* hexagonal EuVGe3 (#194): PBE+U cell volume per atom 19.6 Å³/atom
* cubic Sr2ZrTiO6 (#225): WC cell volume per atom 12.9 Å³/atom
* YP (Fm-3m): DFT-r2SCAN cell volume per atom 22.9 Å³/atom; vs measured: volume = 22.57 Å³/atom (diffraction)
* tetragonal CoNiIn2 (#123): MACE-MPA-0 (machine-learned potential) cell volume per atom 15.4 Å³/atom
* trigonal CuAlTe2 (copper aluminum telluride) (#156), -0.5% (0001) biaxial strain: DFT-PBEsol cell volume per atom 26.9 Å³/atom
* orthorhombic AlSb (aluminum antimonide) (#59): DFT (LDA) cell volume per atom 22.6 Å³/atom; vs measured: AlSb (F-43m): volume = 28.86 Å³/atom (diffraction)
* TiVSi4 (Amm2), +1.2% biaxial strain in the (001) plane: DFT-PBEsol cell volume per atom 13.5 Å³/atom
* Ti3Mo2Cu5 (P3m1), at 5 GPa: PET-OMat-S (machine-learned potential) cell volume per atom 13.9 Å³/atom
* cubic Ca3In (#225), +1% (001) biaxial strain: DFT-PBEsol cell volume per atom 31.5 Å³/atom
* Y2Sc2Al3N7 (R-3m): DFT-PBE cell volume per atom 11.1 Å³/atom
* L12 Ni3Fe (Pm-3m), -1.5% biaxial strain in the (001) plane: MEAM (force field) cell volume per atom 11.0 Å³/atom; vs measured: unstrained Ni3Fe (Pm-3m): volume = 11.14 Å³/atom (diffraction)
* tetragonal ordered Hf0.5Zr0.5O2 (#119): DFT-PBEsol cell volume per atom 14.1 Å³/atom
* t-hafnium dioxide, -1% (001) biaxial strain: DFT-PBE cell volume per atom 11.0 Å³/atom; vs measured: unstrained HfO2 (P21/c): volume = 11.53 Å³/atom (diffraction)
* B2AsSb (R3m), -1% uniaxial strain along [0001]: MACE-MPA-0+D3(BJ) (machine-learned potential) cell volume per atom 15.8 Å³/atom
* cubic ordered GaAs0.75P0.25 (#215): GFN1-xTB (tight binding) cell volume per atom 23.6 Å³/atom
* ReWS2Se2 (P3m1): DFT (LDA) cell volume per atom 17.8 Å³/atom